formula	space group	case	functional	remark	result	measured
MgZn2SSe2	I-4m2	-	HSE06 hybrid DFT	-	computed minimum direct energy gap 2.983 eV	-
tetragonal As2ClLuO4	P4/mmm	using the LuSb2O4Cl cell parameters	PBEsol+D3	-	computed minimum direct energy gap 0.765 eV	-
monoclinic ordered Cs0.2K0.4Rb0.4F	C2/m	-1% strain applied along the [001] axis	r2SCAN+D3(BJ)-ATM	-	computed minimum direct energy gap 6.609 eV	-
BaSrAsI	R3m	-	HSE06 hybrid DFT	-	computed minimum direct energy gap 2.123 eV	-
rhombohedral Au3Cs3P2	R-3m	-	HSE06 hybrid DFT	-	computed minimum direct energy gap 1.831 eV	-
rhombohedral ordered In0.25Al0.75N	R3m	-	r2SCAN+rVV10	-	computed minimum direct energy gap 1.689 eV	-
orthorhombic Mg3SSe2	Immm	under 10 GPa	DD-RSH-CAM	-	computed minimum direct energy gap 3.451 eV	-
Rb2CuAgZn2Se4	C2/m	-1.6% uniaxial strain along [100]	WC	-	computed minimum direct energy gap 1.599 eV	-
rhombohedral F6MgPb	R-3	-	GW (G0W0@HSE06)	-	computed minimum direct energy gap 7.514 eV	-
monoclinic scandium tantalate	C2/c	(001) in-plane biaxial strain of -3.6%, no out-of-plane cell relaxation	HSE06 hybrid DFT	-	computed minimum direct energy gap 5.570 eV; energy relative to the unstrained structure 37.29 meV atom⁻¹; average in-plane stress (tensile positive) -16.83 GPa	-
trigonal ClCsO6Ti	P312	(0001) in-plane biaxial strain of +2.4%, no out-of-plane cell relaxation	HSE06 hybrid DFT	-	computed minimum direct energy gap 2.790 eV	-
cubic Br6Cs2SrZn	Fm-3m	-	CAM-B3LYP	-	computed minimum direct energy gap 6.922 eV	-
monoclinic ordered InAs0.75P0.25	Cm	-	HSE06 hybrid DFT	-	computed minimum direct energy gap 0.641 eV	-
ceria (CeO2)	Fm-3m	(111) in-plane biaxial strain of +1.5%, no out-of-plane cell relaxation	DD-r2SCANH	-	computed minimum direct energy gap 3.262 eV	unstrained CeO2 (cubic fluorite, Fm-3m): smallest direct gap = 3.27 eV (powder, UV-vis absorption)
pyrite-type platinum pernitride	-	-	r2SCAN meta-GGA	-	computed minimum direct energy gap 1.938 eV	-
Cu2ZnPbSe4	I-4	-	HISS	doubtful	computed minimum direct energy gap 0.553 eV	-
trigonal Bi2Ca2Sr	P-3m1	-	r2SCAN+SOC	-	computed minimum direct energy gap 1.209 eV	-
tetragonal Al2GaP3	I-4m2	uniaxially strained by +2.4% along [001], zero transverse strain	SOGGA11-X	doubtful: the pseudopotential, basis or grid may have caused an error	computed minimum direct energy gap 4.492 eV	-
CaO2	C2/c	+3% uniaxial strain along [010], other dimensions held	HSE06 hybrid DFT	-	computed minimum direct energy gap 5.305 eV	-
rhombohedral carbon dioxide	R-3m	under 6 GPa	HSE06+D3	-	computed minimum direct energy gap 9.374 eV	-
SrZrRhAl	F-43m	-	B3LYP	-	computed minimum direct energy gap 1.609 eV	-
monoclinic Al3Bi3Cd2S3Zn	Cm	-	HSE12	-	computed minimum direct energy gap 0.319 eV	-
trigonal silver aluminum sulfide	P3m1	under biaxial strain of +3% in the (0001) plane	MVS	-	computed minimum direct energy gap 2.948 eV	unstrained AgAlS2 (chalcopyrite, I-42d): band gap = 3.13 eV
rhombohedral AgIrS2	R-3m	-	HSE06 hybrid DFT	-	computed minimum direct energy gap 2.182 eV	-
Al2BP3	I-4m2	+6.75% shear strain between [001] and [110]	r2SCANh	-	computed minimum direct energy gap 1.774 eV	-
In3GaP3As	Pm	-2.25% biaxial strain in the (001) plane	r2SCAN meta-GGA	-	computed minimum direct energy gap 0.884 eV	-
rhombohedral ordered In0.6Al0.4P0.4As0.6	R3m	-	r2SCAN meta-GGA	-	computed minimum direct energy gap 1.095 eV	-
triclinic Ge7Si4Sn	P1	under biaxial strain of -1.6% in the (001) plane	r2SCAN meta-GGA	-	computed minimum direct energy gap 0.851 eV	-
triclinic CsS3Si	P-1	-	WC	-	computed minimum direct energy gap 2.419 eV	-
InS	R-3m	-	DFT-LDA	-	computed minimum direct energy gap 0.646 eV	InS (β, orthorhombic): smallest direct gap = 2.58 eV
tetragonal CaH6Mg2	P4/mmm	under biaxial strain of +0.8% in the (110) plane	HSE06 hybrid DFT	-	computed minimum direct energy gap 3.464 eV	-
orthorhombic Al4AsNP2	Pmm2	+1% strain applied along the [001] axis	r2SCAN meta-GGA	-	computed minimum direct energy gap 1.147 eV	-